compound; space group; system; theory; remark; result; experimental value
cubic LaGaO3; -; -; hybrid DFT (HSE06); -; computed direct gap Eg,dir 5.019 eV; LaGaO3 (Pnma): band gap 4.4 eV
VO; P-62m, hexagonal; -; DFT (LDA); -; "DOS within ~0.2 eV of EF 1.216 states/eV per atom; maximum spin magnetic moment on a single atom 0.000 μ_B"; -
δ-Al3Ni2; P-3m1; +4.5% shear strain between [1-100] and [11-20]; r²SCAN-L; -; DOS within ~0.2 eV of EF 0.256 states/eV per atom; -
Pt2RhCo4Ni; P4/mmm, tetragonal; -; DFT (r2SCAN); -; "DOS within ~0.2 eV of EF 0.837 states/eV per atom; spin polarization ratio near the Fermi energy -61.84 %; Voigt–Reuss–Hill shear modulus 97.99 GPa; Young's modulus (Voigt–Reuss–Hill average) 254.9 GPa; elastic constant C11 288.2 GPa; elastic constant C12 189.5 GPa"; -
Sc4Ru3Pd; I4/mmm, tetragonal; -; PET-MAD-S 1.6 (machine-learned potential); -; mean atomic volume 16.6 Å^3/atom; -
PbSnTeSe; Pmm2, orthorhombic; uniaxial strain ε = -1.5% along [100]; MS-B86bl; -; mean atomic volume 31.3 Å^3/atom; -
Ba2Ni3O8; C2/m; -; DFT (r2SCAN); -; ΔHf -1.58 eV atom⁻¹; -
VRu2TiN4; P3m1, trigonal; -; DFT (PBEsol); -; mean atomic volume 9.4 Å^3/atom; -
C7H7NO2S4; P2_1/c, monoclinic; 2 GPa; r²SCAN+D3(BJ); doubtful; mh* (harmonic average over directions) 4.679 mₑ; -
MgGeP2; I-42d, tetragonal; 3 GPa; DFT (LDA); -; mean atomic volume 20.7 Å^3/atom; -
defect chalcopyrite CdAl2Se4; I-4; +1.6% biaxial strain in the (001) plane, other dimensions held; DFT (LDA); -; electron effective mass 0.17 mₑ; -
CaLa3Pt2Si2; P1, triclinic; -; PET-MAD-S 1.6 (machine-learned potential); -; "Voigt–Reuss–Hill shear modulus 20.93 GPa; Young's modulus (Voigt–Reuss–Hill average) 56.71 GPa; Γ-point frequency of the computational cell's topmost phonon branch 288.0 1/cm; ΔE vs. Pm order 0.371 meV/atom; isotropic Poisson ratio (VRH) 0.355; speed of sound (longitudinal, polycrystalline) 3.541 km/s"; -
CO2; Pa-3, cubic; 1.5 GPa; MS2; -; computed direct gap Eg,dir 7.426 eV; -
LaAgPb2Al; I-4m2, tetragonal; -; LAK; -; DOS within ~0.2 eV of EF 0.375 states/eV per atom; -
AgZnNbO4; I-4, tetragonal; under biaxial strain of -1.5% in the (001) plane; hybrid DFT (HSE06); -; "computed direct gap Eg,dir 4.354 eV; E_strained − E_unstrained 1.075 meV/atom; mean in-plane stress σ∥ (positive = tensile) -0.550 GPa"; -
RuTi2O6; P312; +1.5% biaxial strain in the (0001) plane, other dimensions held; hybrid DFT (HSE06); -; computed E_gap 0.00 eV; -